Calculated properties

1. ordered W₀.₅Mo₀.₅Se₂ (space group No. 187), Te dopant on a Se site (next to 3 Mo), 1 in 16: PBE+D3(BJ) lattice constant a 3.291 Å, lattice constant c 12.86 Å, mean distance from the doped site to its 3 nearest neighbours 2.696 Å, change in volume per atom 1.571 %
2. TaMoS₂Se₂ (space group No. 156), neutral Mo-site vacancy, 24-atom cell, from the pure elements: PET-OMAD-S (machine-learned potential) (remark: doubtful: it includes the strain energy of another functional's geometry) defect formation energy 5.48 eV
3. AuIn (space group No. 123), (110) slab, 15.6 Å film: revPBE+D3(BJ) (remark: doubtful: it includes the strain energy of another functional's geometry) surface energy 0.99 J/m2
4. NbSiC₂ (space group No. 156), Mo dopant on a Nb site (site 2 of 2), 1 in 8: GGA-PBEsol (remark: doubtful: it includes the strain energy of another functional's geometry) substitution energy 0.68 eV
5. cubic CeO₂, (111) slab, 6.3 Å film: GGA-PBE ionization energy 6.24 eV; vs experiment: CeO2 (Fm-3m): ionisation energy = 7.7 eV (film, (111) face, photoelectron spectroscopy)
6. α-SnO (space group No. 129), two-dimensional (2D) nanosheet, 3 layers: PBE+D3(BJ) cleavage energy 0.58 J/m2
7. ordered AlSe₀.₇₅S₀.₂₅ (space group No. 156), Cd dopant on an Al site (site 3 of 4), 1 in 16: PBE+D3 (remark: doubtful) net spin moment of the cell 0.901 μB
8. Si₃CGe₂ (space group No. 156), (11-20) slab, 5.5 Å film: GGA-PBEsol surface energy 0.80 J/m2
9. Mo4S2SeTe5 (space group Pm): rVV10 calculated widest gap near the Fermi level 0.497 eV, calculated gap between filled and empty levels 0.497 eV
10. Ba₃N (space group No. 193), Sr dopant on a Ba site, 1 in 18: GGA-PBEsol lattice constant a 7.515 Å, lattice constant c 6.906 Å, mean distance from the doped site to its 2 nearest neighbours 2.574 Å, change in volume per atom -0.985 %
11. Al₂NP (space group No. 156), (11-20) slab, 3.5 Å film: DFT-LDA calculated smallest direct gap 2.694 eV
12. ordered Mg₀.₅Cd₀.₅I₂ (space group No. 12), two-dimensional (2D) nanosheet, 4 layers: PBE+D3(BJ) mean distance to the nearest neighbour 2.937 Å, height between the outermost atoms 23.98 Å, mean spacing of the layers 6.845 Å
13. TaSnSe4 (space group P2/m), sheet, 1 layer: PBE+D3(BJ) density of states within about 0.2 eV of the Fermi level 0.421 states/eV per atom
14. NaSn2As2 (space group R-3m), (11-20) surface, 8.1 Å film: GGA-PBE density of states within about 0.2 eV of the Fermi level 0.593 states/eV per atom
15. ordered Al₀.₅Ga₀.₅N (space group No. 156): HSE06@PBE calculated widest gap near the Fermi level 3.991 eV, calculated gap between filled and empty levels 3.991 eV
16. rhombohedral graphite (C) (space group No. 166), two-dimensional (2D) nanosheet, 3 layers: r²SCAN+rVV10 work function 4.33 eV; vs experiment: C (graphene, P63/mmc): work function = 4.6 eV (monolayer)